Computed values

crystal & symmetry & system & method & remark & volume [Å³/atom] & observed \\
\hline
ordered GaP$_{0.4}$As$_{0.6}$ & No. 160 & - & rev-vdW-DF2 & - & 22.5 & - \\
Cd3SeTe2 & Imm2 & +1.5% biaxial strain in the (001) plane & GGA-PBEsol & - & 32.4 & - \\
PdCo$_2$Fe & No. 25 & - & MACE-MPA-0 (machine-learned potential) & - & 12.6 & - \\
InP & Immm & - & GGA-PBEsol & - & 20.8 & InP (F-43m): volume = 25.03 Å³/atom (diffraction) \\
cuprostibite (Cu$_2$Sb) & - & - & PET-OMAD-S (machine-learned potential) & - & 15.8 & volume = 16.28 Å³/atom (diffraction) \\
4H-SiC & - & -1.6% equibiaxial strain in (11$\bar{2}$0) & GGA-PBEsol & - & 10.1 & unstrained SiC (R3m): volume = 10.35 Å³/atom (diffraction) \\
WMo3S8 & Cm & +2% uniaxial strain along [010] & PBE+D3(BJ) & - & 17.4 & - \\
CaMgO$_2$ & No. 31 & - & MACE-MPA-0 (machine-learned potential) & - & 14.0 & - \\
InKSe$_2$ & No. 115 & - & WC & - & 34.2 & InKSe2 (C2/c): volume = 31.17 Å³/atom (diffraction) \\
Co$_3$RuLi$_4$O$_8$ & No. 166 & - & GGA-PBE & - & 8.6 & - \\
YAgSe$_2$ & No. 156 & - & GGA-PBE & - & 28.3 & - \\
SnSi2 & P6/mmm & - & PET-OMat-S (machine-learned potential) & - & 20.6 & - \\
ZrHfN2 & P4/mmm & - & r²SCAN & - & 11.8 & - \\
NiCoFe & No. 107 & pressure: 16 GPa & MACE-MPA-0 (machine-learned potential) & - & 10.4 & - \\
delafossite AlAgO$_2$ & No. 166 & - & GGA-PBE & - & 11.4 & AlAgO2 (P63/mmc): volume = 11.09 Å³/atom (diffraction) \\
Hf3TiO8 & I-42m & - & r2SCAN+SOC & - & 10.9 & - \\
Ta$_2$ZnO$_6$ & No. 136 & - & GGA-PBE & - & 11.8 & Ta2ZnO6 (Pbcn): volume = 11.32 Å³/atom (diffraction) \\
GaAlYLaO$_6$ & No. 146 & +1.5% equibiaxial strain in (0001) & SevenNet-0+D3(BJ) (machine-learned potential) & - & 11.3 & - \\
GaSc$_4$YN$_6$ & No. 65 & - & r²SCAN & - & 11.7 & - \\
CsCl-type CuZr & - & +1.5% equibiaxial strain in (001) & r²SCAN & - & 17.3 & - \\
ScN & No. 194 & P63/mmc starting geometry & MACE-MPA-0 (machine-learned potential) & - & 11.4 & ScN (Fm-3m): volume = 10.94 Å³/atom (diffraction) \\
Fe$_4$TiY & No. 216 & - & GGA-PBEsol & doubtful & 13.9 & - \\
CuAu-I Al$_{0.5}$Ga$_{0.5}$As & - & -1% strain applied along the [100] axis & GFN1-xTB (tight binding) & - & 22.7 & - \\
BaBPF$_{10}$ & No. 189 & +1% equibiaxial strain in (0001) & PET-OMAD-S (machine-learned potential) & - & 14.9 & - \\